[revPBE] beta-BiFeO3 (space group Pnma): magnetic moment = 0.87 μB per atom; vs measured: BiFeO3 (perovskite): saturation moment per atom 0.01 μB (in a saturating field, 5 K, weak ferromagnetism of canted antiferromagnet, epitaxial film, SQUID magnetometry)
[MACE-MPA-0+D3(BJ) (machine-learned potential)] tetragonal HfSrO3 (space group I4/mcm), biaxially strained by -2.25% in the (001) plane, cell otherwise fixed: energy relative to the unstrained cell = 16.03 meV/atom, mean in-plane stress, positive in tension = -8.823 GPa
[LDA (VWN)] TiHfS4 (space group P-3m1), +2.4% axial strain in the [0001] direction (remark: doubtful: the gap is so narrow that the bands may be crossed or inverted): calculated smallest direct gap = 0.394 eV
[r2SCAN] GeSi3O8 (space group P3): lattice constant a = 5.065 Å, lattice constant c = 8.725 Å, density = 2.440 g/cm³, mean distance to the nearest neighbour = 1.618 Å
[PET-OMat-S (machine-learned potential)] Nb2Zr4C3N3 (space group P-3m1): volume = 12.1 Å³ per atom
[HSE06@PBE] MgTe (space group P63mc): calculated smallest direct gap = 3.110 eV; vs measured: MgTe (F-43m): band gap 3.5 eV (quoted in the Experimental column of Table 1)
[PET-MAD-S 1.6 (machine-learned potential)] Mo2WZr3N6 (space group P3m1), pressurized to 10 GPa: volume = 10.8 Å³ per atom
[HSE06+D3(BJ)] GeAsSe, two-dimensional (2D) nanosheet, biaxial in-plane strain ε = +3%: electron affinity = 3.75 eV
[LDA] β′-AgCd, in the MgAg lattice (remark: without LO-TO splitting): highest zone-center phonon = 157 cm⁻¹
[PET-OMAD-S (machine-learned potential)] In2Tl2IClBr2 (space group P4mm), -2.4% axial strain in the [110] direction: volume = 30.1 Å³ per atom
[r²SCAN+rVV10] SnGeSb2Se5 (space group R3m) (remark: doubtful: it includes the strain energy of another functional's geometry): formation energy = -0.27 eV per atom
[PBEsol] Li4HgGeO4 (space group C2/m), at 3 GPa: lattice constant a = 12.60 Å, lattice constant b = 2.891 Å, lattice constant c = 5.792 Å, density = 5.904 g/cm³, mean distance to the nearest neighbour = 1.912 Å, shortest distance from Hg to its first shell of neighbours = 1.999 Å
[PBE] MgCaTe2Se8 (space group I-4), pressurized to 4 GPa: density of states within about 0.4 eV of the Fermi level = 0.430 states/eV per atom
[PBE+D3(BJ)] tetradymite-type Sb2SeTe2, biaxial ε_∥ = -1.6%, (0001) plane: volume = 29.2 Å³ per atom; vs measured: unstrained Sb2SeTe2 (R-3m): volume 30.32 Å³/atom (302 K, diffraction)
[PBEsol] Si4C (space group Cm) (remark: doubtful: it relaxed to a cell whose proportions differ from the given one's by over 8%): density of states within about 0.2 eV of the Fermi level = 0.146 states/eV per atom
[LAK] Zr2LaNaO6 (space group Pmma), biaxial ε_∥ = +3.6%, (010) plane: electron effective mass = 0.81 electron masses